Simulation summary

rev-vdW-DF2 run on WMo3Te8 in Imm2, -0.5% biaxial strain in the (010) plane (remark: doubtful) finished: electron effective mass = 0.47 mₑ
DFT-LDA run on tetragonal PbSb2Te4 in I-4m2, no. 119 finished: formation energy per atom = -0.05 eV atom⁻¹
DFT-LDA run on cubic ZrW2 in Fd-3m, no. 227, under biaxial strain of -2.4% in the (001) plane finished: average DOS within approximately ±0.2 eV of the Fermi level = 0.481 states/eV per atom
DFT (PBEsol) run on monoclinic Hf2ZrTiO8 in Cm, no. 8, pressurized to 2 GPa finished: calculated band gap Eg = 2.98 eV
GFN1-xTB (tight binding) run on tetragonal InGaAl2P4 in P-42m, no. 111, uniaxial [001] strain of -3.6% finished: atomic volume = 22.4 Å³ per atom
RPBE run on tetragonal Mg2SSe in P-4m2, no. 115 finished: elastic stiffness constant C33 = 61.55 GPa, elastic stiffness constant C44 = 27.53 GPa, isotropic Poisson ratio (VRH) = 0.318, speed of sound (longitudinal, polycrystalline) = 5.383 km s⁻¹, speed of sound (shear waves, polycrystal) = 2.780 km s⁻¹, θD^el = 312.4 K
PBE+U run on orthorhombic Ag2CoMnF7 in Imma, no. 74 finished: highest spin magnetic moment among all atomic sites = 3.900 μ_B
DFT (PBEsol) run on ferroelectric NaNO2, shear strain of +4.5% between the [001] and [100] directions finished: mean nearest-neighbour distance = 1.565 Å, shortest O nearest-neighbour distance = 1.267 Å, maximum first-shell bond length around oxygen = 1.267 Å
PET-OMat-S (machine-learned potential) run on monoclinic SnGeSb2Te5 in Cm, no. 8, under biaxial strain of +1% in the (010) plane finished: E_strain = 1.191 meV/atom, mean biaxial stress (tension positive) = 0.551 GPa
SevenNet-l3i5 (machine-learned potential) run on KLaZr2O6 in Amm2 (remark: without LO-TO splitting) finished: top zone-centre optical mode = 723 cm^-1
PBE+D3(BJ) run on trigonal HfSnSe4 in P-3m1, no. 164, pressurized to 6 GPa finished: volume change = -11.51 %
LDA (VWN) run on 3C-SiC in F-43m, no. 216 finished: calculated band gap Eg = 1.32 eV; vs expt.: band gap = 2.2 eV (β (cubic, diamond-type))
LAK run on cubic SrSnO3 finished: atomic volume = 13.6 Å³ per atom; vs expt.: SrSnO3 (Pnma): volume = 13.07 Å³/atom (diffraction)
DFT (PBEsol) run on tetragonal TlAlSb2 in P-4m2, no. 115 (remark: without LO-TO splitting) finished: top zone-centre optical mode = 294 cm^-1
r2SCAN meta-GGA run on CdZn3SSe3 in R3m, +2% uniaxial strain along [1-100], other dimensions held finished: mean nearest-neighbour distance = 2.435 Å, shortest Zn nearest-neighbour distance = 2.379 Å, maximum first-shell bond length around zinc = 2.495 Å
PET-OMat-S (machine-learned potential) run on trigonal InGaAlSb3 in P3m1, no. 156 finished: lowest Γ-point phonon frequency excluding acoustic modes (imaginary reported as negative) = 32.06 cm^-1